Calculated properties

Calculations on BaCeNiS3 [Cmcm] with r²SCAN yield a formation energy per atom of -1.91 eV atom⁻¹.
Calculations on CoO8P2Ti [P1] with r²SCAN+U yield an average volume per atom of 12.1 Å3/atom.
Calculations on CFNa3O3 [R-3c] with r²SCAN yield a r2SCAN band gap without spin-orbit coupling of 5.14 eV.
Calculations on HfLi2N2 [P-3m1] with r²SCAN yield a dE_g/dP of -1.2 meV/GPa, a computed band-gap deformation potential dE_g/d ln V of 0.17 eV, a computed hydrostatic deformation potential of the lowest direct gap (dE/d ln V) of 0.51 eV and a B of 140 GPa.
With r²SCAN+U, we obtain for Ni3O16Te3Ti2 [Cm] an average volume per atom of 12.1 Å3/atom.
Calculations on O12S3Ti2 [P-1] with r²SCAN+U yield an elastic stiffness constant C44 of 43.9 GPa, an elastic stiffness constant C55 of 32.6 GPa, an elastic stiffness constant C66 of 28.7 GPa, an elastic stiffness constant C14 of -18.4 GPa, an elastic stiffness constant C15 of 3.5 GPa and an elastic stiffness constant C16 of 2.7 GPa.
Calculations on Fe2Ni [Immm] with r²SCAN yield a 3d-projected electron count per Fe site in the occupied bands of 6.7, a DOS-weighted average of E − E_F over occupied Fe 3d states of -3.06 eV, a 3d-projected electron count per Ni site in the occupied bands of 8.8 and a DOS-weighted average of E − E_F over occupied Ni 3d states of -2.65 eV.
Calculations on CsNiRuBr6 [P312] with r²SCAN+U+rVV10 yield a NN Ru–Br separation of 2.51 angstrom, a NN Ni–Br separation of 2.55 angstrom and a NN Cs–Br separation of 3.55 angstrom.
Experiment gives AgBiSe2 (P-3m1) a band gap of 0.6 eV (at an unstated temperature). With HSE, we obtain for AgBiSe2 [Fdd2] a computed min. direct gap of 0.87 eV, a bandgap calculated with spin–orbit coupling (SOC) of 0.18 eV and a computed lowest direct energy gap with spin–orbit effects of 0.36 eV.
Calculations on Mg3Zn3In8 [Immm] with r²SCAN yield a formation energy per atom of -0.01 eV atom⁻¹.
Calculations on Rb2NaTlAs2 [Ibam] with r²SCAN+rVV10 yield a NN Tl–As separation of 2.80 angstrom, a NN Na–As separation of 3.01 angstrom and a NN Rb–As separation of 3.52 angstrom.
With r²SCAN, we obtain for MgPdSi [P2_1/c] a Pd 4d partial density of states at the Fermi level per eV per Pd atom of 0.14 and a Si 3p partial density of states at the Fermi level per eV per Si atom of 0.35.
Calculations on Li2CuPdO4 [P2/m] with r²SCAN yield an average electron effective mass of 0.84 m_0.
Calculations on NiNp3O12Rb2 [C2/m] with r²SCAN+U yield a formation energy per atom of -2.43 eV atom⁻¹.
With r²SCAN+rVV10, we obtain for BiSe2 [C2/m] a B_0 of 32 GPa.
With r²SCAN, we obtain for AlAu2Zn [P4mm] a NN Au–Al separation of 2.59 angstrom and a NN Au–Zn separation of 2.61 angstrom.
Calculations on ClMoO4Tm [C2/m] with r²SCAN yield an EFG tensor eigenvalue V_zz for Mo of 7.71 ×10²¹ V/m², an EFG asymmetry parameter η at the Mo site of 0.09, a modulus of the molybdenum nuclear quadrupole coupling e²Qq/h of 4.10 MHz, a Mo NQR frequency ν_NQR (highest line) of 1.23 MHz, an EFG tensor eigenvalue V_zz for Cl of 4.25 ×10²¹ V/m² and an EFG asymmetry parameter η at the Cl site of 0.46.
With r²SCAN, we obtain for Zr3Zn2Ga4 [C2/m] an unscreened Drude ħω_p of 3.20 eV, a smallest principal Drude plasma energy ħω_p of 2.44 eV, a lowest plasmon excitation energy of 15.99 eV, a percentage of solar radiation absorbed by an opaque slab of 48 %, a visible light transmittance of a 10 nm film of 25 % and a spectral width of the indefinite-permittivity range of 0.00 eV.
With r²SCAN, we obtain for O8Sr3Ta2 [C2/c] an electron effective mass along the b axis of 2.2 m_0, an effective electron mass at 10° to the a* axis of 3.7 m_0 and an electron effective mass m_e* at 10° from c of 4.8 m_0.
Calculations on As2CeCs2O6 [C2/m] with r²SCAN+rVV10 yield a NN As–O separation of 1.77 angstrom, a NN Ce–O separation of 2.25 angstrom and a NN Cs–O separation of 3.07 angstrom.
Calculations on Cu3Ga2Ni4 [P-3m1] with r²SCAN yield an avg. Bader vol. (Ni) of 11.5 Å^3, an avg. Bader vol. (Cu) of 11.0 Å^3 and an avg. Bader vol. (Ga) of 11.5 Å^3.
Calculations on Sr4ScV3O12 [I4/mmm] with HSE yield a computed band-gap energy of 1.55 eV.
With r²SCAN+rVV10, we obtain for Ca3MgP [P2_1/m] a free-carrier plasma frequency of 1.95 eV, an RMS Fermi velocity of 3.46 ×10⁵ m/s, a resistivity–mean free path product (ρλ) of 51.5 ×10⁻¹⁶ Ω m², a smallest intraband plasma frequency of 0.73 eV, a ħω_p (max) of 2.90 eV and a resistivity scaling figure of merit ρλ for the best axis of 27.3 ×10⁻¹⁶ Ω m².
With HSE, we obtain for CrO24P6Sb2Ti3 [P1] a computed band-gap energy of 1.28 eV.
With r²SCAN+rVV10, we obtain for CeKNaSe3 [P2_1/m] a modulus of the sodium nuclear quadrupole coupling e²Qq/h of 0.339 MHz, a Na NQR frequency ν_NQR (highest line) of 0.188 MHz, an EFG tensor eigenvalue V_zz for Ce of 6.67 ×10²¹ V/m² and an EFG asymmetry parameter η at the Ce site of 0.29.
Calculations on AcK3Pr2S6 [C2/m] with r²SCAN+rVV10 shifted to the HSE06 gap yield a n(589 nm, E ⊥ ab) of 2.15, a n_b(589 nm) of 2.28 and an index of refraction for a-polarized light (589 nm) of 2.28.
With r²SCAN, we obtain for Al2FeTi2 [I4_1/amd] a formation energy per atom of -0.28 eV atom⁻¹.
With r²SCAN, we obtain for CaGa6Sc5 [C2/m] a reflectivity for light of wavelength 450 nm of 58 %, a reflectivity for light of wavelength 550 nm of 55 %, a reflectivity for light of wavelength 633 nm of 54 % and a reflectivity for light of wavelength 650 nm of 54 %.
Calculations on Fr3BeH5 [I4/mcm] with r²SCAN yield a 1s-projected electron count per H site in the occupied bands of 1.3 and a band center ε_1s − E_VBM of occupied H states of -2.04 eV.
Calculations on Sr2Mg(BO3)2 [C2/m] with r²SCAN yield a B/G of 1.97, a speed of longitudinal sound waves of 6.58 km s⁻¹, a transverse speed of sound of 3.62 km s⁻¹, a Debye velocity of 4.04 km s⁻¹, a Debye temperature θ_D of 535 K and a glass limit of κ_lat of 1.5 W/m·K.
When Mg (P63/mmc) is measured, the volume is 23.24 Å³/atom (diffraction). With r²SCAN, we obtain for Mg [R-3m] an average volume per atom of 22.6 Å3/atom.
With r²SCAN, we obtain for Ni2SbTe [P-6m2] an average volume per atom of 17.7 Å3/atom.